Calculated properties

Formula  Space group  Case  Functional  Remark  Calculated band-gap energy [eV]  experimental value
Ti5RuAlC3  R3m  +1% uniaxial strain along [0001]  DFT-LDA  -  0.00  -
Hf2TiS6  C2/m  +2% biaxial strain in the (001) plane  DFT-LDA  -  0.35  -
LiLa2TaO6  P21/c  -1% biaxial strain in the (001) plane  DFT (PBEsol)  -  3.92  -
tungsten disulphide  P63/mmc  +0.5% biaxial strain in the (0001) plane  GW (G₀W₀@LDA)  -  1.33  unstrained WS2 (P63/mmc): band gap 1.35 eV (indirect)
ScBiAl2O6  R3  +0.8% uniaxial strain along [0001]  DFT (PBE)  -  3.04  -
WZ aluminum arsenide  -  -  RPBE  -  1.69  AlAs (F-43m): band gap 2.16 eV (298 K)
YScInN3  P3m1  on the lattice of YScGaN3  WC  -  1.09  -
As  Cmce  -  DFT-LDA  -  0.00  band gap 0.3 eV (black arsenic, direct, bulk)
BiOBr  P4/nmm  on the lattice of BiOCl  PBE0@PBE  -  3.75  unstrained BiOBr (P4/nmm): optical gap 2.72 eV (powder, Kubelka-Munk plot, indirect (exponent 1/2), UV-vis diffuse reflectance)
proustite silver thioarsenite  -  +3% uniaxial strain along [0001]  HSE06@PBE  -  1.62  unstrained Ag3AsS3 (R3c): optical gap 2.01 eV (with the transitions taken as indirect, at an unstated temperature, from a Tauc plot)
Hf3ZrO8  P1  P1 order with 41% unlike pairs  HSE06@PBE  -  5.77  -
CaS  F-43m  -  GW (G₀W₀@PBE)  -  5.08  CaS (Fm-3m): band gap 4.4 eV
HfTi3CN  Amm2  -1% uniaxial strain along [100]  DFT (PBEsol)  -  0.00  -
YFe3  R-3m  +1.5% uniaxial strain along [0001], other dimensions held  r2SCAN meta-GGA  -  0.00  -
SnSi4C5  P3m1  -  DFT (PBE)  -  0.77  -
ScSbSe2Te  -  2D slab, +1% biaxial strain in its plane  HSEsol  -  1.49  -
Ru2PtNi  P3m1  -  SCAN  -  0.00  -
EuScMn4P4  P2/m  +0.8% uniaxial strain along [010]  DFT (PBEsol)  -  0.00  -
WMo2ReS8  P-6m2  +2% uniaxial strain along [11-20]  GFN1-xTB (tight binding)  -  0.00  -
MoSTe  R3m  +3.6% biaxial strain in the (0001) plane  LDA+SOC  doubtful: the gap is so narrow that the bands may be crossed or inverted  0.06  -
Hg5S3Se2  R3m  +1% biaxial strain in the (0001) plane  DFT-LDA  -  0.00  -
WMoS2Se2  Cm  +1% biaxial strain in the (100) plane  PBE+rVV10L  -  0.60  WMoS2Se2 (alloy, P63/mmc): optical gap 1.74 eV (nanostructure, UV-Vis absorbance)
GeSiO4  P21/c  +1% uniaxial strain along [010], other dimensions held  DFT (PBEsol)  -  2.89  -
Cu3FeSb2  P4mm  -  DFT (PBE)  -  0.00  -
LaYO3  P3m1  -  PBE0@PBE  -  6.67  -
CaCrO4  I41/amd  +1.5% biaxial strain in the (001) plane  DFT (PBE)  -  2.27  -
Cs2PbSnBr6  P4/mmm  +3.6% uniaxial strain along [100]  PBE0  -  2.41  -
Cu2CdSnO4  C2/m  +2% biaxial strain in the (001) plane  SCAN  -  0.25  -
cubic perovskite sodium tantalum oxide  -  at 4 GPa  HSE06@PBE  -  4.18  NaTaO3 (perovskite, Pnma) at ambient pressure: band gap 4.0 eV (powder, solid-state synthesis at 850 °C)
LuTaO4  P-4m2  -  HSE06@PBE  -  4.50  -
WMoO6  Imma  at 2 GPa  SCAN  -  0.47  -
YSc4In2N7  R3m  -2% biaxial strain in the (11-20) plane  AM05  -  0.62  -